DFT results

| crystal | space group | case | theory | remark | result | experiment |
|---|---|---|---|---|---|---|
| Nb3SiC | Cmcm | - | r²SCAN | - | density 7.35 g/cm³; energy above competing phases -1 meV/atom; cohesive energy 7.03 eV/atom; states at Fermi level 0.44 per eV per atom | - |
| Tc2Fe3Al4(10-12) | P-3m1 | - | r²SCAN | - | surface energy 2.0 J/m² | - |
| BaAu2Bi2(1 1 -2) | P2_1/m | - | r²SCAN+rVV10 | - | work function 3.8 eV | - |
| Ba5Nb4O15 | P-3m1 | - | r²SCAN | - | density 6.23 g/cm³; energy above competing phases -42 meV/atom; cohesive energy 6.46 eV/atom | - |
| Mg16Hg16ZnSe16S16 | P1 | no spin | r²SCAN+rVV10 | - | density 5.46 g/cm³; cohesive energy 2.93 eV/atom | - |
| FeAl7Si8O28 | P1 | - | r²SCAN | - | volume 11 Å³ per atom | - |
| NdSc3Zr4O14 | R-3m | - | HSE06 | 4f levels left out | calculated band gap 3.8 eV | - |
| Hg3CdSe4 | Pmn21 | interstitial S | the study of a defect (r²SCAN, against HSE06's band edges) | - | defect's formation energy in mid-gap, under the growth that favours it 0.66 eV; interstitial's formation energy in mid-gap, from its element 0.57 eV | - |
| CuAl5 | P4/mmm | - | r²SCAN+rVV10 | - | volume 15 Å³ per atom | - |
| Bi2MoO6 | Aea2 | - | HSE06 | - | calculated band gap 3.5 eV | Bi2MoO6 (orthorhombic Aurivillius (gamma), Pca21): band gap 2.48 eV (powder, UV-vis diffuse reflectance) |
| CsCl-type LaZn(2 1 1) | Pm-3m | - | r²SCAN | on (211), next to La | barrier to splitting adsorbed NH3 in r2SCAN 0.56 eV; transition-state energy for splitting NH3 in r2SCAN -0.236 eV | - |
| Li2CdGe | Fm-3m | - | r²SCAN+rVV10 | - | elongation of the equilibrium shape 1; flatness of the equilibrium shape 1; mean surface energy of the equilibrium shape 0.717 J/m²; formation energy of a 5 nm particle -0.159 eV per atom; sphericity of the equilibrium shape 0.94 | - |